Calculated properties

| formula | symmetry | case | theory | mean atomic volume [A^3/atom] | expt. |
|---|---|---|---|---|---|
| SrHfO3 | Cmcm | - | r²SCAN | 13.6 | - |
| Hf2Ti5N7 | C2/m | ordered C2/m structure with 48% unlike-atom pairs | PET-OMat-S (machine-learned potential) | 10.3 | - |
| Nb2C (diniobium carbide) | Pnma | -0.8% uniaxial deformation along [010] | GGA-PBEsol | 13.7 | - |
| ordered InP0.4Sb0.6 | R3m | -0.75% (11-20) biaxial strain | GGA-PBEsol | 30.5 | - |
| Ag3Au5 | I4/mmm | +2% (110) biaxial strain | SevenNet-l3i5 (machine-learned potential) | 18.2 | - |
| rock-salt ZnS | Fm-3m | - | DFT-LDA | 15.6 | ZnS (4-layer polytype, P63mc): volume 19.81 Å³/atom (diffraction) |
| Mg2Dy | P63/mmc | - | GGA-PBEsol | 25.3 | - |
| CsH2SbO4 | P21 | - | PBE+D3(BJ) | 18.0 | - |
| ordered CaTi0.5Zr0.5O3 | P4/mmm | pressurized to 8 GPa | rigid-ion Morse (force field) | 12.2 | - |
| Cu2NF | P-4m2 | at 5 GPa | MACE-MPA-0 (machine-learned potential) | 11.4 | - |
| 2H-silicon carbide | P63mc | - | DFT-LDA | 10.1 | volume 10.34 Å³/atom (diffraction) |
| PtNi3SiGe3 | Pm | -0.8% (001) biaxial strain | GGA-PBEsol | 13.5 | - |
| alpha-quartz silica | P3121 | pressurized to 20 GPa | GGA-PBE | 9.9 | SiO2 (P3121) at ambient pressure: volume 12.62 Å³/atom (diffraction) |
| Ni9Pt2Pd | P4/mmm | - | SevenNet-l3i5 (machine-learned potential) | 12.2 | - |
| Cs2BiSbTe4 | C2/m | - | GGA-PBEsol | 38.9 | - |
| RuGe | Pm-3m | - | GGA-PBEsol | 13.5 | - |
| MgHg3Zn2S6 | P3m1 | -0.75% uniaxial deformation along [0001] | MACE-MPA-0+D3(BJ) (machine-learned potential) | 23.1 | - |
| hexagonal boron nitride | - | -1.6% uniaxial deformation along [11-20] | GFN1-xTB (tight binding) | 9.1 | unstrained BN (P63/mmc): volume 9.04 Å³/atom (diffraction) |
| dhcp aluminum | P63/mmc | - | GGA-PBE | 16.5 | Al (Fm-3m): volume 16.41 Å³/atom (diffraction) |
| antifluorite magnesium plumbide | - | - | GGA-PBE | 27.5 | volume 26.38 Å³/atom (293 K, diffraction) |
| TiO2 (titanium dioxide) | Pnma | - | Buckingham (force field) | 17.1 | TiO2 (P42/mnm): volume 10.41 Å³/atom (diffraction) |
| VSi | Pnma | - | PET-OMAD-S (machine-learned potential) | 12.8 | - |
| Hf2Nb2TaC5 | R3m | - | SevenNet-l3i5 (machine-learned potential) | 11.8 | - |
| Hf2VN3 | C2/m | - | GGA-PBEsol | 10.4 | - |
| cubic double perovskite cesium silver indium bromide | - | - | r²SCAN | 33.9 | - |
| Zr2N | P42/mnm | -1.5% (001) biaxial strain | GGA-PBEsol | 15.4 | - |
| WC-type NbN | P-6m2 | -1.6% biaxial strain in the (10-10) plane | PET-OMat-S (machine-learned potential) | 10.9 | unstrained NbN (P-6m2): volume 10.44 Å³/atom (diffraction) |
| IrSi (iridium monosilicide) | P213 | - | r²SCAN | 13.3 | IrSi (Pnma): volume 13.99 Å³/atom (diffraction) |
| ordered Hf0.25Zr0.75O2 | Pmm2 | +1.6% (100) biaxial strain | PET-OMat-S (machine-learned potential) | 11.7 | - |
| Li2NbBiO6 | R3 | ordered R3 structure with 50% unlike-atom pairs | GGA-PBEsol | 12.8 | - |
| BaFeO3 | Pm-3m | spins alternating (110) planes | GGA-PBEsol | 11.8 | BaFeO3 (R3m): volume 13.08 Å³/atom (293 K, diffraction) |
| WHfS2Se2 | Pm | - | PBE+D3(BJ) | 20.5 | - |